Computed values

| Crystal | Method | Average volume per atom [A^3/atom] | observed |
|---|---|---|---|
| cubic mercuric fluoride | GGA-PBE | 15 | volume 14.17 Å³/atom (diffraction) |